Computed values

| Formula | Symmetry | System | Theory | Remark | Computed VBM–CBM gap [eV] | experimental value |
|---|---|---|---|---|---|---|
| PSF3 | Pmn21, #31 | at p = 4 GPa | rev-vdW-DF2 | - | 4.10 | - |
| PtTe2 | Pnma, #62 | - | HSE06+D3(BJ) | - | 0.00 | PtTe2 (1T monolayer, P-3m1): band gap 0.51 eV (monolayer, film, scanning tunneling spectroscopy) |
| Ge4SeTe3 | Pm, #6 | - | evGW0@r2SCAN | - | 0.23 | - |
| Ru3Pt2Ni | C2/m, #12 | - | HSE06 | - | 0.00 | - |
| Ge2Ga2Se5 | P-3m1, #164 | - | TM | - | 0.00 | - |
| NaLiRaSnSe4 | I-4 | - | HSE06 | - | 2.95 | - |
| Pb2MgMoO6 | C2/m | - | PBEsol | - | 1.22 | - |
| MgZnSe2 | I-42d, #122 | - | HSE06@PBE | - | 2.96 | - |
| diamond cubic Sn | - | +4.5% [001]/[110] shear strain | SCAN | - | 0.00 | unstrained Sn (α, Fd-3m): band gap 0.0 eV (300 K) |
| La6IrO12 | R-3 | - | HSE06 | doubtful: the run may have ended in a false, metastable or unconverged electronic or spin state | 0.52 | - |
| V8N | P42/mnm | - | optB86b-vdW | - | 0.00 | - |
| HfWSi2C4 | P3m1, #156 | P3m1 ordering, 40% unlike pairs | MS-PBEl | - | 0.00 | - |
| ZnSnBi2 | Pmmn, #59 | ε = +2% along [001], all other strain components zero | PBEsol | - | 0.00 | - |
| Cd3Zn5S6Te2 | P3m1, #156 | - | PBEsol | - | 0.24 | - |
| TlPbI3 | Cmcm | +3.6% biaxial strain in the (001) plane | HSE06@PBE | - | 2.71 | unstrained TlPbI3 (Cmcm): band gap 2.3 eV (indirect) |
| Hf5C4O | R-3m, #166 | - | HSE12s | - | 0.00 | - |
| TaNbPdSe6 | Cm, #8 | in the TaNbPdS6 lattice | HSEsol | - | 0.00 | - |
| Ca2NdRuO6 | Fm-3m, #225 | in the Ba2NdRuO6 lattice | r2SCAN | doubtful: the run may have ended in a false, metastable or unconverged electronic or spin state | 0.00 | - |
| Cu2Se | Cmcm, #63 | - | LDA | - | 0.00 | Cu2Se (phase not stated): band gap 1.23 eV |
| Sn4GePb3 | P3m1, #156 | - | vdW-DF3-opt1 | - | 0.00 | - |
| C6H8N2O2 | P21/c, #14 | -1.2% (001) biaxial strain | r2SCAN+D3(BJ) | - | 2.38 | - |
| Ba4SSe3 | R-3m, #166 | - | MS-PBEl | - | 2.49 | - |
| ZrTiMo2S8 | P-6m2, #187 | - | LDA | - | 0.00 | - |
| MgCdSn2O6 | R3, #146 | - | DD-RSH-CAM | - | 4.71 | - |
| CdHgZn2S4 | I-42m, #121 | +2% [001] uniaxial strain | DD-PBE0 | - | 1.83 | - |
| cubic SrHfO3 | - | starting symmetry: Pmmm | WC | - | 3.70 | band gap 6.1 eV (cubic perovskite) |
| Cd2Zn3S3Se2 | R3m, #160 | ε = +2.4% along [0001], all other strain components zero | PBE0 | - | 2.80 | - |
| CdB2O4 | I4/m, #87 | ε = -3.6% along [001], all other strain components zero | HSE06 | - | 4.22 | - |
| Sc5In2N7 | C2/m, #12 | C2/m ordering, 33% unlike pairs | r2SCAN | - | 1.05 | - |
| Pb5Zn2Se2Te5 | R3m, #160 | - | LDA | - | 0.19 | - |
| InAlPAs | P3m1, #156 | - | M11 | - | 5.66 | - |
| SnGeSc4S8 | R3m, #160 | in the SnGeSc4Se8 lattice | PBEsol0 | - | 2.62 | - |